{"compound": "Mg2Pd3Cu", "space_group": "P4/mmm", "method": "r2SCAN meta-GGA", "mean Bader charge on magnesium atoms [e]": 1.59, "mean Bader charge on palladium atoms [e]": -1.10, "mean Bader charge on copper atoms [e]": 0.13}
{"compound": "CsCu3Sc2S5", "space_group": "#63", "method": "HSE06 hybrid DFT", "calculated smallest direct gap [eV]": 2.14, "calculated fundamental gap including spin–orbit effects [eV]": 2.14}
{"compound": "BaNiIrGa", "space_group": "#160", "method": "r2SCAN meta-GGA", "magnitude of the Ni quadrupole coupling constant [MHz]": 11.4, "highest Ni NQR frequency [MHz]": 5.70, "EFG Vzz (Ga) [×10²¹ V/m²]": 12.7, "EFG asymmetry (Ga)": 0.00, "magnitude of the Ga quadrupole coupling constant [MHz]": 52.7, "highest Ga NQR frequency [MHz]": 26.4}
{"compound": "bismuth triselenide", "space_group": "#11", "method": "r2SCAN shifted to the HSE06 gap + SOC", "RI (long-wavelength limit)": 4.11, "clamped-ion dielectric permittivity ε(∞)": 16.9, "refractive index at 589 nm": 4.39, "birefringence in the long-wavelength limit": 0.433, "Δn(589 nm)": 0.570, "direct-transition absorption onset at α = 1 × 10⁴ cm⁻¹ [eV]": 0.84, "expt.": "Bi2Se3 (R-3m): electronic permittivity = 25.6 (in the basal plane, infrared reflectivity)"}
{"compound": "BaMgAu2Al", "space_group": "#119", "method": "r2SCAN meta-GGA", "5p-projected electron count per Ba site in the occupied bands": 6.0, "normalized first moment of the occupied Ba 5p projected density of states about EF [eV]": -13.74, "5d-projected electron count per Au site in the occupied bands": 9.7, "normalized first moment of the occupied Au 5d projected density of states about EF [eV]": -5.05, "3p-projected electron count per Al site in the occupied bands": 2.8, "normalized first moment of the occupied Al 3p projected density of states about EF [eV]": -2.88}
{"compound": "VO(H2PO4)2", "space_group": "P4/ncc", "method": "r2SCAN+U", "average volume of vanadium atoms by Bader partitioning [Å³]": 7.2, "average volume of hydrogen atoms by Bader partitioning [Å³]": 1.8, "average volume of phosphorus atoms by Bader partitioning [Å³]": 2.7, "average volume of oxygen atoms by Bader partitioning [Å³]": 15.3}
{"compound": "Gd6CrSi2S14", "space_group": "P1", "method": "r2SCAN meta-GGA", "electron density-of-states effective mass [m₀]": 5.4, "NC (300 K) [per cm³]": 3.1e+20, "E(next same-spin CB) − E(lowest CB) [eV]": 0.01, "hole eff. mass [m₀]": 39, "valence-band density-of-states effective mass [m₀]": 11, "effective density of states in the valence band at 300 K [per cm³]": 8.9e+20}
{"compound": "TaNbAu", "space_group": "P21/m", "method": "r2SCAN meta-GGA", "closest Ta–Ta contact distance [Å]": 2.79, "closest Nb–Nb contact distance [Å]": 2.80, "first-neighbor distance r(Ta–Au) [Å]": 2.80}
{"compound": "ZrTiCuAu", "space_group": "#99", "method": "r2SCAN meta-GGA", "PDOS(EF) of zirconium 4d orbitals per eV per atom of Zr": 0.66, "PDOS(EF) of titanium 3d orbitals per eV per atom of Ti": 0.84, "PDOS(EF) of copper 3d orbitals per eV per atom of Cu": 0.052, "PDOS(EF) of gold 5d orbitals per eV per atom of Au": 0.058}
{"compound": "Tl2CrZr2S6", "space_group": "#12", "method": "r2SCAN meta-GGA", "volume per atom [Å³ per atom]": 24.5}
{"compound": "RbTi4O8", "space_group": "#8", "method": "HSE06 hybrid DFT", "magnitude of the largest Ti magnetic moment within atomic spheres [Bohr magnetons]": 0.62}
{"compound": "LaY2Mg5", "space_group": "#139", "method": "r2SCAN meta-GGA", "first-neighbor distance r(Y–Mg) [Å]": 3.20, "first-neighbor distance r(La–Mg) [Å]": 3.27, "closest Mg–Mg contact distance [Å]": 3.27}